Calculated properties

crystal & space group & system & functional & volume per atom [Å³ per atom] & measured \\
\hline
Rh$_{11}$Pt$_{7}$B$_{2}$ & Pm, #6 & - & r2SCAN meta-GGA & 13.6 & - \\
NaSbO2 & P21/c & - & DFT (PBE) & 20.8 & - \\
NaZnAs & P-6m2 & - & r2SCAN+rVV10 & 22.2 & - \\
Y$_{3}$Mg$_{2}$N$_{4}$Cl & R$\bar{3}$m, #166 & - & r2SCAN meta-GGA & 14.5 & - \\
EuRhIr & Imma, #74 & - & r2SCAN meta-GGA & 18.3 & - \\
1T-ZrSe2 & P-3m1 & - & r2SCAN meta-GGA & 26.9 & - \\
PbSnS$_{2}$ & Pmn2$_{1}$, #31 & - & r2SCAN+rVV10 & 25.4 & - \\
Ge$_{2}$MoO$_{6}$ & P4$_{2}$/mnm, #136 & - & r2SCAN+U & 10.1 & - \\
CaLaV2O6 & R32 & - & r2SCAN meta-GGA & 11.3 & - \\
Hg$_{3}$CdO$_{4}$ & C2/m, #12 & - & r2SCAN+rVV10 & 15.7 & - \\
InSeBr & R3m, #160 & - & DFT (PBE) & 33.9 & - \\
SrNi2P4 & Fddd & - & DFT (PBE) & 17.0 & - \\
La4RuBrCl3 & P-1 & - & HSEsol & 31.0 & - \\
MgZr$_{2}$In$_{7}$ & P4/m, #83 & - & r2SCAN meta-GGA & 22.4 & - \\
K2CdO2 & Pbcn & - & DFT (PBE) & 19.9 & volume = 19.20 Å³/atom (diffraction) \\
NiFe2VO6 & P21 & - & r2SCAN meta-GGA & 9.8 & - \\
Li$_{5}$PO & Cmc2$_{1}$, #36 & - & r2SCAN+rVV10 & 11.5 & - \\
Nb$_{2}$Mo$_{2}$Co$_{7}$Ga$_{4}$ & P$\bar{4}$2$_{1}$m, #113 & - & r2SCAN meta-GGA & 13.2 & - \\
KBeH$_{3}$ & C2/m, #12 & - & HSE06 hybrid DFT & 13.7 & KBeH3 (P21/c): volume = 16.82 Å³/atom (diffraction) \\
HgZrTeO$_{6}$ & P4$_{2}$nm, #102 & - & r2SCAN+rVV10 & 13.0 & - \\
RbAsO$_{2}$ & Pbcm, #57 & - & r2SCAN meta-GGA & 19.9 & volume = 19.13 Å³/atom (diffraction) \\
LaIr$_{3}$Si$_{2}$ & Imma, #74 & no spin & r2SCAN meta-GGA & 16.6 & - \\
LaNi$_{2}$Sn$_{2}$ & P4/nmm, #129 & - & r2SCAN meta-GGA & 20.3 & - \\
AgIrF$_{7}$ & C2, #5 & - & r2SCAN meta-GGA & 16.5 & AgIrF7 (Pnma): volume = 15.35 Å³/atom (diffraction) \\